Computed values

We ran PBE on tetragonal LiO<sub>6</sub>Sr<sub>2</sub>Tc (I4/m) and found that its density is 5.03 g/cm³, its energy above competing phases is -78 meV/atom and its cohesive energy is 5.24 eV/atom.
We ran r2SCAN+rVV10 on rhombohedral Au<sub>2</sub>CClCs<sub>4</sub>N (R3m) and found that its magnetic moment is 0.00 μB per atom.
We ran r2SCAN+U+rVV10 on monoclinic AgCl<sub>4</sub>MnNa (P2/m) (remark: the magnetic order is undecided) and found that its largest atomic moment is 4.51 μB, its magnetisation is 0.00 T and its lead of parallel spins over the best other order is 0.0 meV per magnetic atom.
We ran r2SCAN on tetragonal Al<sub>5</sub>Li<sub>2</sub>Mn<sub>5</sub> (P4/mmm) and found that its volume is 14.4 Å³ per atom.
When ZrOsSi (P-62m) is calculated with r2SCAN, the magnetic moment is 0.00 μB per atom.
When BeB2H2 (P-3m1) is calculated with PBE, the density is 1.91 g/cm³, the cohesive energy is 3.71 eV/atom and the states at Fermi level is 0.08 per eV per atom.
We ran r2SCAN on tetragonal MgSnN<sub>2</sub> (magnesium tin nitride) (P4<sub>1</sub>2<sub>1</sub>2) and found that its formation energy is -0.46 eV per atom.
When rhombohedral Cs<sub>2</sub>Fe<sub>2</sub>O<sub>3</sub>Se (R32) (transition: Néel) is calculated with PBE+U linear response, mean field, the mean-field Néel temperature by linear response is 1457 K.
When orthorhombic ReO<sub>3</sub> (rhenium(VI) oxide) (Cmcm) is calculated with PBE, the volume is 14.6 Å³ per atom. When ReO3 (Pm-3m) is measured, the volume is 13.02 Å³/atom (diffraction).
We ran DD-r2SCANH with spin-orbit coupling on rhombohedral Mg<sub>3</sub>TeO<sub>6</sub> (magnesium orthotellurate) (R-3) and found that its theoretical band gap is 6.96 eV.
We ran PBE on monoclinic Cs<sub>3</sub>Fe<sub>3</sub>O<sub>10</sub>Se<sub>2</sub> (C2) and found that its volume is 23.6 Å³ per atom.
When orthorhombic Bi<sub>2</sub>HfRb<sub>2</sub> (Ibam) is calculated with r2SCAN, the magnetic moment is 0.00 μB per atom.
We ran HSE06, on r2SCAN's cells on Ga2SiSe4 (I222) and found that its HSE06 gap's slope with the logarithm of the volume is 4.02 eV and its HSE06 gap's slope with pressure is -216.6 meV per GPa.
When rhombohedral H<sub>30</sub>Si<sub>14</sub>C<sub>6</sub>O<sub>25</sub> (R-3) is calculated with r2SCAN, the volume is 15.4 Å³ per atom.
We ran HSE06 on trigonal CaCl<sub>2</sub> (calcium dichloride) (P-3m1) and found that its theoretical band gap is 6.71 eV. Experiment gives CaCl2 (Pnnm) a band gap of 10.5 eV (single crystal, XPS and quantum yield).
When cubic CrO<sub>6</sub>V<sub>3</sub> (Ia-3) is calculated with r2SCAN, the theoretical least direct gap is 0.32 eV.
We ran HSE06 on hexagonal BiCaCs (P6<sub>3</sub>/mmc) and found that its theoretical band gap is 0.59 eV.
We ran PBE on YUO4 (R-3m) and found that its largest atomic moment is 0.87 μB, its magnetisation is 0.15 T, its size of the spin polarisation at Fermi level is 100 % and its lead of parallel spins over the best other order is 0.0 meV per magnetic atom.
We ran r2SCAN+U on Cd5Ni2O8 (Immm) and found that its volume is 12.5 Å³ per atom.
We ran r2SCAN+U on orthorhombic Na<sub>2</sub>FeO<sub>4</sub> (sodium ferrate(VI)) (Cmcm) and found that its mass that the first step gives off as O2 is 9.6 %.
We ran HSE06 on tetragonal K<sub>2</sub>NaSb (P4<sub>2</sub>/mmc) and found that its theoretical band gap is 1.22 eV.
When tetragonal As<sub>2</sub>Mn (I4/mcm) is calculated with r2SCAN, the magnetic moment is 0.67 μB per atom.
When Tl2Mn2O7 (Fd-3m) is calculated with r2SCAN+U fit to orders, Monte Carlo, the Curie temperature by the fit to orders is 140 K. Experimentally, it has a Curie temperature of 123 K (pyrochlore).
When tetragonal Co<sub>2</sub>KO<sub>4</sub>Rb (I-4) is calculated with r2SCAN, the volume is 15.3 Å³ per atom.